## Cs4PtCN2 (C2/m)
HSE06 results
calculated E_gap: 2.3 eV

## K3NaAlH6 (P-3m1)
HSE06 results
calculated E_gap: 0.4 eV

## Li4CrN3 (C2/m)
HSE06 results
calculated E_gap: 2.1 eV

## Ba2PbTeO6 (R-3)
HSE06 results
calculated E_gap: 3.1 eV

## SrCu2As4 (Fddd)
HSE06 results
calculated E_gap: 0.0 eV

## LiMgF3 (R-3)
PBE0 results
calculated E_gap: 10.7 eV

## Na5Li(O2)3 (R3m)
HSE06 results
calculated E_gap: 3.4 eV

## Cs2TlSbI6 (C2/m)
HSE06 results
calculated E_gap: 1.6 eV

## montroseite VO(OH)
r²SCAN+rVV10 results
calculated E_gap: 0.0 eV

## CsK(ClO4)2 (P4)
HSE06 results
calculated E_gap: 7.3 eV

## TcBr4 (P2/c)
HSE06 results
calculated E_gap: 2.2 eV

## Bi2Te3 (P-3m1)
HSE06 results
calculated E_gap: 1.0 eV
measured: Bi2Te3 (phase not stated): band gap = 0.13 eV (single crystal, 298 K, indirect, from absorption edge shape, optical transmission)

## InAsF6 (R-3m)
HSE06 results
calculated E_gap: 4.7 eV

## α-BiBr (C2/m)
r²SCAN+rVV10 results
calculated E_gap: 0.7 eV
measured: band gap = 0.22 eV (infrared absorption at room temperature)

## scheelite-type CaSeO4
an optimally tuned hybrid with spin-orbit coupling results
calculated E_gap: 7.2 eV

## CsNa2TaSe4 (I-42m)
HSE06 results
calculated E_gap: 2.9 eV

## Ca2GeSiN4 (C2)
HSE06 results
calculated E_gap: 4.0 eV

## Nb5NiAuGa (Fmmm)
r²SCAN results
calculated E_gap: 0.0 eV

## Fe2VO5F (Cc)
r²SCAN+U results
calculated E_gap: 1.8 eV

## Ba2InSbSe5 (Cmc21)
HSE06 results
calculated E_gap: 1.5 eV
measured: band gap = 1.92 eV (powder)

## Cs2Tl5SbF10 (P4mm)
HSE06 results
calculated E_gap: 4.1 eV

## TlUS3 (R-3)
r²SCAN+rVV10 results
calculated E_gap: 0.7 eV

## Sc3InO6 (R3)
r²SCAN+rVV10 results
calculated E_gap: 4.6 eV

## GdBi(PO4)2 (I-4m2)
r²SCAN results
calculated E_gap: 4.6 eV